Calculated properties

| compound | space group | system | theory | remark | ionization energy [eV] | expt. |
|---|---|---|---|---|---|---|
| cubic RbBH4 | F-43m | (001) surface, 7.0 Å film | r²SCAN | - | 6.88 | - |
| BaClBr | P4/nmm | (100) surface, 7.4 Å film | rev-vdW-DF2 | - | 7.24 | - |
| tetragonal ZrOS(1 0 0) | P4/nmm | 3.6 Å film | HSE06@PBE | - | 7.02 | - |
| rutile SnO2 | P42/mnm | (001) surface, 4.8 Å film | GGA-PBEsol | - | 6.24 | SnO2 (rutile, P42/mnm): ionisation energy = 8.5 eV |
| SnRb<sub>2</sub>F<sub>6</sub>(10-10) | P-3m1 | 5.4 Å film | GGA-PBE | - | 7.13 | - |
| rhombohedral GaLaO<sub>3</sub>(11-20) | - | 5.6 Å film | GGA-PBE | - | 5.80 | - |
| BaCdSbF | P4/nmm | (100) surface, 9.3 Å film | GGA-PBEsol | - | 3.27 | - |
| wurtzite GaP(11-20) | - | 3.9 Å film | HSE06@PBE | - | 6.28 | GaP (F-43m): ionisation energy = 6 eV (approximate) |
| scacchite (MnCl<sub>2</sub>) | - | 2D sheet, 1 layer | rev-vdW-DF2 | not the ground state | 6.42 | - |
| CaBrCl | P2/m | (110) surface, 7.1 Å film | r²SCAN | - | 7.32 | - |
| Sn<sub>2</sub>ZrS<sub>6</sub> | - | 2D sheet | r²SCAN | - | 6.99 | - |
| Mg<sub>2</sub>PCl(11-20) | P3m1 | 11.9 Å film | TPSS | - | 5.01 | - |
| GaIn<sub>2</sub>Sc<sub>3</sub>N<sub>6</sub>(1 0 0) | C2/m | 4.8 Å film | r²SCAN | - | 4.01 | - |
| CrSiS3 | - | sheet | GGA-PBE | not the ground state | 5.87 | - |
| 2H-SiC(11-20) | - | 9.2 Å film, hydrogen-capped | GGA-PBEsol | - | 5.08 | - |
| monoclinic NaOH | P21/m | (010) surface, 5.1 Å film | HSE06@PBE | - | 5.63 | - |
| Ge<sub>5</sub>Si(0 1 0) | Imm2 | 12.1 Å film, hydrogen-capped | LDA | - | 4.32 | - |
| layered hexagonal AlN(10-10) | - | 8.6 Å film | PBE+D3 | - | 4.75 | AlN (P63mc): ionisation energy = 9.5 eV (air-exposed epitaxial film, unchanged after sputter and anneal, synchrotron ARUPS) |
| Mo<sub>2</sub>S<sub>3</sub>Se | Pm | 2D sheet, 2 layers | PBE+D3(BJ) | doubtful | 5.33 | - |
| wurtzite AlAs | P63mc | (10-10) surface, 3.5 Å film | r2SCAN+D3(BJ) | - | 5.87 | AlAs (F-43m): ionisation energy = 6 eV |
| diamond cubic Si | Fd-3m | (111) surface, 6.3 Å film, hydrogen-capped | HSE06@PBE | - | 5.27 | - |
| InN(1 1 0) | F-43m | 16.1 Å film | AM05 | - | 5.12 | - |
| GaAlNAs | P3m1 | (11-20) surface, 7.2 Å film | PW91 | - | 4.96 | - |
| Nb<sub>2</sub>S<sub>5</sub>(1 0 0) | C2 | 15.6 Å film | HSE06+D3(BJ) | - | 6.89 | - |